Calculated properties

* (100)-oriented NbCoPb surface (F-43m), NM calculation: r2SCAN surface energy 1.92 J/m²
* (11-22)-oriented ScMg3Al4B16 surface (P6/mmm): r2SCAN surface energy 2.18 J/m²
* Pb2Se11 (P21): r2SCAN+rVV10 volume 28.0 Å³ per atom
* ReAlSi (I4mm): r2SCAN density 9.92 g/cm³, cohesive energy 5.78 eV/atom
* CsSrAsSe4 (P21): r2SCAN+rVV10 lattice thermal conductivity in its best direction at 300 K by the Boltzmann equation in r2SCAN 0.64 W/(m K)
* tungstenite (WS2) (P63/mmc): r2SCAN+D4 volume 18.2 Å³ per atom; vs lab value: volume 17.68 Å³/atom (diffraction)
* Zn2SeS (R3m), (11-20) surface: r2SCAN+rVV10 surface energy 0.59 J/m²
* MgSnAs8 (C2221): r2SCAN+rVV10 magnetic moment 0.00 μB per atom
* Li6Zn13O16 (P-43n): r2SCAN shear modulus 49 GPa, Young's modulus 131 GPa
* Sc4MgB4N3 (P-3m1): r2SCAN density 3.78 g/cm³, energy above competing phases 47 meV/atom, cohesive energy 6.06 eV/atom, states at Fermi level 0.14 per eV per atom
* NbTcSi (P-62m), spin-orbit: if heavy: isotropic Eliashberg theory in r2SCAN superconducting temperature by isotropic Eliashberg theory 13.0 K
* IrGe (Pnma): r2SCAN, for the best-conducting or the mean polarisation (remark: above a zero of ε1 at 1.55 eV that is too damped to count) energy of the lowest plasmon for the best-conducting or the mean polarisation 21.12 eV
* Mg6ZrS8 (P-3m1): HSE06 calculated band gap 2.75 eV
* ScIr2Ga (Fm-3m): Meep, on r2SCAN+rVV10 contrast of the mask's dense lines 93.4 %, mask's difference in best focus between two pitches 7.5 nm
* Mg4Ti2O5N (P-3m1): r2SCAN, from the optical spectrum plasma energy of the free electrons 3.58 eV
* Ag2ZnIn7 (I4/mmm): r2SCAN ratio of the second-greatest to the greatest of the three principal plasma energies 0.91, share of sunlight that a flat surface absorbs 16 %, transmittance of daylight through a film 10 nm thick 15 %, plasmonic quality −ε1/ε2 at 633 nm 1.38, reflectance at 633 nm 82 %, contrast of the reflectance between polarisations at 633 nm 1 points
* ScGaAlN3 (Cc): r2SCAN largest coupling of a longitudinal thickness vibration 13.6 %, largest longitudinal piezoelectric strain coefficient 14.3 pC/N, largest longitudinal piezoelectric stress coefficient 2.14 C/m², largest transverse coefficient e31,f of a clamped film 1.77 C/m², largest longitudinal piezoelectric voltage coefficient 91.5 mV m/N, largest harvesting figure e31,f²/ε 22.8 GPa
* L21 ScPd2Al: r2SCAN formation energy -0.96 eV per atom
* chalcopyrite CuBSe2 (I-42d): r2SCAN calculated least direct gap 1.71 eV
* Ca7Ge4Cl28 (P-1): the Bethe-Salpeter equation (on r2SCAN's bands, from G0W0's gap) calculated photon energy of the first bright exciton (counted from G0W0's gap) 5.03 eV
* Sc3Pt2AuSnSb2 (P3m1): r2SCAN with the gap of HSE06, with independent particles film's extinction coefficient k at 365 nm 2.63, film's refractive index n at 365 nm 3.05
* ScCo2In (Pmma), double counting: fixed, bands: r2scan, kelvin: 600: r2SCAN+DMFT at 600 K with a fixed double counting resistivity's change with a tenth of the assumed scattering rate 49 %
* (0001)-oriented SrCaIn4As4 surface (P-3m1): r2SCAN surface energy 0.87 J/m²
* Ba4Zr2SnTeO12 (R3): r2SCAN volume 15.0 Å³ per atom